Simulation summary

r2SCAN run on Eu2BrClF2 (space group P21/m) finished: crystallographic density D_x = 6.02 g/cc, E_hull (compound itself excluded from the hull) = 53 meV/atom, crystal binding energy relative to isolated atoms = 4.80 eV atom⁻¹
an optimally tuned hybrid with spin-orbit coupling run on cubic TlCl (space group P2_13, no. 198) finished: calculated energy gap = 3.9 eV [lab value: TlCl (Pm-3m): band gap = 3.2 eV (single crystal, luminescence excitation spectra)]
r2SCAN+U+rVV10 run on orthorhombic MnKO2 (space group Pmc2_1, no. 26) finished: highest magnetic moment on any atom = 3.32 Bohr magnetons, magnetization = 0.00 T, ferromagnetic stabilization energy relative to the lowest competing magnetic order = -48.8 meV per magnetic atom
r2SCAN run on hexagonal Co3Zr2Si (space group P6_3/mmc, no. 194) finished: net magnetic moment μ = 0.0 μ_B/atom